Simulation summary

We ran DFT (r2SCAN) on MgAl₂Ge₂N₄ (P-3m1, No. 164) and found that its formation energy is -0.75 eV/atom.
We ran r2SCAN+rVV10 on Zr6SiBr12 (R-3) and found that its formation energy is -1.44 eV/atom.
We ran DFT (r2SCAN) on CaIr₂Be₂ (C2/m, No. 12) and found that its formation energy is -0.41 eV/atom.
We ran r2SCAN+U on Ba₂CaCrO₆ (P2₁/m, No. 11) and found that its formation energy is -2.66 eV/atom.
We ran DFT (r2SCAN) on MgB (R-3m, No. 166) and found that its formation energy is -0.13 eV/atom.
We ran r2SCANh on Mg₅Zn₂₁Ga₂Se₂₈ (Cm, No. 8) and found that its formation energy is -0.95 eV/atom.
When Bi₈Ge₆O₂₃ (P1, No. 1) is calculated with r2SCAN+rVV10, the formation energy is -1.60 eV/atom.
We ran DFT (r2SCAN) on RbKHfO₂(O₂) (C2/c, No. 15) and found that its formation energy is -2.33 eV/atom.
When Zr₃BN (Cmcm, No. 63) is calculated with DFT (r2SCAN), the formation energy is -1.07 eV/atom.
When Co₁₅Cr(TeO₃)₈F₁₆ (P1, No. 1) is calculated with r2SCAN+U, the formation energy is -1.70 eV/atom.
When HfZr₂V₂MnGe₃ (Pmmn, No. 59) is calculated with DFT (r2SCAN), the formation energy is -0.70 eV/atom.
When Na₂Si₇As₆ (C2/m, No. 12) is calculated with r2SCAN+rVV10, the formation energy is -0.23 eV/atom.
Measurements on Mo2N (phase not stated) find a formation enthalpy of -19.5 kcal/mol (298 K). When dimolybdenum nitride (C2/m, No. 12) is calculated with DFT (r2SCAN), the formation energy is -0.35 eV/atom.
When NaLi₃TiTeSe₃ (P2₁, No. 4) is calculated with r2SCAN+rVV10, the formation energy is -1.25 eV/atom.
Experiment gives V2O5 (Pmmn) a formation enthalpy of -1551 kJ/mol (powder, 298 K, standard enthalpy quoted from the CRC Handbook). We ran r2SCAN+U on divanadium pentoxide (Imm2, No. 44) and found that its formation energy is -2.29 eV/atom.
When Ga₂SiO₅ (Pnnm, No. 58) is calculated with hybrid DFT (HSE06), the formation energy is -2.23 eV/atom.